{"compound": "lithium strontium orthosilicate", "space_group": "P3121, #152", "method": "HSE06", "calculated energy band gap [eV]": 6.5}
{"compound": "Ga4AsP3", "space_group": "Amm2", "method": "DD-r2SCANH with spin-orbit coupling", "calculated energy band gap [eV]": 2.1, "experiment": "GaP0.75As0.25 (alloy, F-43m): band gap 2.12 eV (300 K, indirect, single-crystal epitaxial film, optical measurement)"}
{"compound": "MgBe2P2", "space_group": "P-3m1, #164", "method": "r2SCAN", "calculated energy band gap [eV]": 1.1}
{"compound": "InSbSe3", "space_group": "Pnma", "method": "G0W0 with spin-orbit coupling", "calculated energy band gap [eV]": 1.5, "experiment": "band gap 0.92 eV (optical measurement)"}
{"compound": "CaAg2Ge2", "space_group": "I4/mmm, #139", "method": "r2SCAN", "calculated energy band gap [eV]": 0.0}
{"compound": "InGaS3", "space_group": "Cmc21, #36", "method": "DD-r2SCANH with spin-orbit coupling", "calculated energy band gap [eV]": 3.3, "experiment": "InGaS3 (P61): band gap 2.73 eV (imaging spectroscopic ellipsometry)"}
{"compound": "SmBi3S6", "space_group": "P21/m, #11", "method": "HSE06", "remark": "4f levels left out", "calculated energy band gap [eV]": 1.9}
{"compound": "ordered Hg0.5Zn0.5Se0.5S0.5", "space_group": "R3m, #160", "method": "G0W0 with spin-orbit coupling", "calculated energy band gap [eV]": 1.2}
{"compound": "Ta4Nb4Re", "space_group": "I4/mmm", "method": "r2SCAN", "calculated energy band gap [eV]": 0.0}
{"compound": "ordered CuIn0.5Ga0.5S2", "space_group": "I-42m, #121", "method": "HSE06", "calculated energy band gap [eV]": 1.4}
{"compound": "Gd2CI", "space_group": "P63/mmc", "method": "r2SCAN", "calculated energy band gap [eV]": 0.0}
{"compound": "CaMgF4", "space_group": "P21/c, #14", "method": "GW (G0W0 from r2SCAN)", "calculated energy band gap [eV]": 12.2}